DFT results

Calculations on tetragonal La$_2$O$_2$Te in I4/mmm (+2% equibiaxial strain in (001)) with PBE+D3 yield a calculated smallest direct gap of 2.189 eV. Calculations on orthorhombic TaNbN$_2$ in Amm2 ([100] axis strained uniaxially by -0.5%) with r2SCAN yield a calculated band gap of 0.00 eV. Calculations on cubic Rb in Im$\bar{3}$m with PBEsol yield a volume of 86.5 Å³ per atom. Measurements on it find a volume of 88.23 Å³/atom (77 K, diffraction). Calculations on Gd3ZnC in Pm-3m with PBE yield a net magnetic moment of 4.49 μB per atom. Calculations on tetragonal Cu$_4$CoPtNi$_2$ in P4mm with PET-OMat-S (machine-learned potential) yield an elastic constant C44 of 119.3 GPa. Calculations on B2 MgSc in Pm-3m (on the lattice of MgLu) with r2SCAN yield a density of states within about 0.2 eV of the Fermi level of 1.107 states/eV per atom and a mean Fermi velocity of 3.742 10⁵ m/s. With r2SCAN, we obtain for ilmenite TiFeO3 in R-3 a density of states within about 0.2 eV of the Fermi level of 0.187 states/eV per atom, a spin polarisation near the Fermi level of -100 % and a largest spin moment on one atom of 3.710 μB. Measurements on it find an ordered moment of 4 μB (ilmenite, for Fe). Calculations on monoclinic GeSiN$_2$O in P2$_1$ ([010] axis strained uniaxially by -1%) with PBEsol yield an energy relative to the unstrained cell of 1.175 meV/atom and a uniaxial stress, positive in tension of -2.561 GPa. Calculations on D022 Ni3Ta in I4/mmm with PBE yield a density of states within about 0.2 eV of the Fermi level of 0.373 states/eV per atom and a mean Fermi velocity of 4.390 10⁵ m/s. With PBEsol, we obtain for monoclinic MnNi$_3$F$_8$ in P2/m (-2.4% biaxial (001) strain at constant perpendicular cell length) a largest spin moment on one atom of 4.373 μB, an energy relative to the unstrained cell of 12.18 meV/atom and a mean in-plane stress, positive in tension of -5.969 GPa. Calculations on trigonal W3ReS6Se2 in P3m1 with PBE+D3(BJ) yield a density of 8.457 g/cm³, a mean distance to the nearest neighbour of 2.425 Å, a lattice constant a of 3.164 Å, a lattice constant c of 24.64 Å and a mean distance from the W site to its 6 nearest neighbours of 2.428 Å. Calculations on a 2D sheet of FeBr$_2$ (biaxial in-plane strain ε = +3%) with LDA yield a density of states within about 0.2 eV of the Fermi level of 1.052 states/eV per atom, a spin polarisation near the Fermi level of -100 %, a largest spin moment on one atom of 3.501 μB, an energy relative to the unstrained cell of 11.77 meV/atom and a mean in-plane stress, positive in tension of 1.551 N/m. Calculations on a 2D sheet of GeSc$_2$Se$_2$Te$_2$ with r2SCAN (remark: doubtful: it includes the strain energy of another functional's geometry) yield a formation energy of -1.13 eV per atom. With PET-OMat-S (machine-learned potential), we obtain for ZrPd5 in F-43m a shear modulus (Hill average) of 59.38 GPa, a Young's modulus (Hill average) of 158.4 GPa, an elastic constant C11 of 228.0 GPa, an elastic constant C12 of 124.3 GPa, an elastic constant C44 of 65.01 GPa and a Poisson's ratio (Hill average) of 0.334. With PBE, we obtain for trigonal Zn3SSeTe in P3m1 a calculated smallest direct gap of 0.340 eV. Calculations on orthorhombic NbTa in Cmmm with PBE yield a density of states at the Fermi level of 1.418 states/eV per atom, a mean Fermi velocity of 5.384 10⁵ m/s, a shear modulus (Hill average) of 49.38 GPa, a Young's modulus (Hill average) of 135.8 GPa, a Poisson's ratio (Hill average) of 0.375 and a longitudinal speed of sound in a polycrystal of 4.454 km/s. With SCAN, we obtain for zinc-blende GaP in F$\bar{4}$3m a volume of 20.5 Å³ per atom. Measurements on it find a volume of 20.24 Å³/atom (diffraction). Calculations on monoclinic YTaO$_4$ in P2$_1$ with PBEsol yield a lattice constant a of 5.133 Å, a lattice constant b of 5.178 Å, a lattice constant c of 5.333 Å, a density of 7.892 g/cm³, a mean distance to the nearest neighbour of 2.036 Å and a β of the conventional cell of 97.61 °. Experiment gives YTaO4 (phase not stated) a density of 7.5 g/cm³ (Nb-activated phosphor). With PBEsol, we obtain for Al7N2P3As2 in Cm (at 6 GPa) a lattice constant a of 11.96 Å, a lattice constant b of 3.630 Å, a lattice constant c of 10.67 Å, a density of 3.302 g/cm³, a mean distance to the nearest neighbour of 2.140 Å and a shortest distance from Al to its first shell of neighbours of 1.888 Å. With LDA, we obtain for fcc Pd a density of states within about 0.2 eV of the Fermi level of 2.055 states/eV per atom, a mean Fermi velocity of 3.065 10⁵ m/s, a shear modulus (Hill average) of 62.66 GPa, a Young's modulus (Hill average) of 172.0 GPa, an elastic constant C11 of 271.9 GPa and an elastic constant C12 of 200.8 GPa. When it is measured, the shear modulus is 43 GPa (polycrystal), the Young's modulus is 123 GPa (fcc), the C11 is 227.1 GPa (cubic, single crystal) and the C12 is 171 GPa (fcc, single crystal). With PBE, we obtain for cubic InCuPtSn in F$\bar{4}$3m a formation energy of 0.10 eV per atom. Calculations on tetragonal GeS$_2$ in I$\bar{4}$2d with PBEsol+D3 yield a volume of 22.1 Å³ per atom. In experiments on GeS2 (I-42d), the volume is 22.88 Å³/atom (diffraction). Calculations on cubic Na$_2$InGa in F$\bar{4}$3m with PBEsol+D3(BJ) yield a density of states within about 0.2 eV of the Fermi level of 0.178 states/eV per atom and a mean Fermi velocity of 7.272 10⁵ m/s. With PW91, we obtain for orthorhombic NiSi in Pnma ([001] axis strained uniaxially by -1.2%) a volume of 12.2 Å³ per atom. Measurements on unstrained NiSi (Pnma) find a volume of 12.10 Å³/atom (diffraction). With PW91, we obtain for rhombohedral AlCu in R$\bar{3}$m ([0001] axis strained uniaxially by +1.2%) (remark: without LO-TO splitting) a highest zone-center phonon frequency of 309 cm⁻¹. With r2SCAN, we obtain for V4Co7Ge6 in Im-3m (on the lattice of Ti4Co7Ge6) a density of states within about 0.4 eV of the Fermi level of 0.639 states/eV per atom, a spin polarisation near the Fermi level of 24.96 % and a largest spin moment on one atom of 1.445 μB. With PBE, we obtain for monoclinic Fe$_6$Co$_2$PtNi$_3$ in Pm a formation energy of -0.05 eV per atom. Calculations on Al2PAs in R3m (-1.5% biaxial strain in the (0001) plane) with PBE yield a volume of 21.7 Å³ per atom. Calculations on MgGeSn2O6 in R3 with PBE yield a lattice constant a of 5.437 Å, a lattice constant c of 14.80 Å, a density of 5.657 g/cm³ and a mean distance to the nearest neighbour of 2.089 Å. With GFN1-xTB (tight binding), we obtain for WMoS4 in P-6m2 (-1.5% biaxial strain in the (0001) plane) (remark: doubtful: it relaxed to a cell whose proportions differ from the given one's by over 8%) a volume of 16.9 Å³ per atom. With PBEsol, we obtain for MnFe2 in Cmme (+2.4% biaxial strain in the (100) plane) a lattice constant a of 2.701 Å, a lattice constant b of 4.015 Å, a lattice constant c of 12.15 Å, a density of 8.399 g/cm³, a mean distance to the nearest neighbour of 2.406 Å and a shortest distance from Fe to its first shell of neighbours of 2.419 Å. With PBEsol, we obtain for monoclinic YSc$_2$In$_3$N$_6$ in C2/m (+1.5% equibiaxial strain in (010)) a volume of 12.6 Å³ per atom.